1. n = 2 Ruddlesden–Popper Sr3Ti2O7: r²SCAN unit-cell edge length c 20.342 Å [experimental value: a = 3.902, c = 20.371 Å (powder, X-ray diffraction)]
2. Tl2O in R-3m: r²SCAN unit-cell edge length c 39.441 Å [experimental value: a = 3.516, c = 37.84 Å (anti-CdI2 polytype, rhombohedral)]
3. Sr-åkermanite (Sr2MgSi2O7) in P-421m: GGA-PBE unit-cell edge length c 5.218 Å [experimental value: a = 8.011, c = 5.164 Å (293 K, diffraction)]
4. C11b WSi2: GGA-PBE unit-cell edge length c 7.866 Å [experimental value: a = 3.21, c = 7.88 Å (tetragonal)]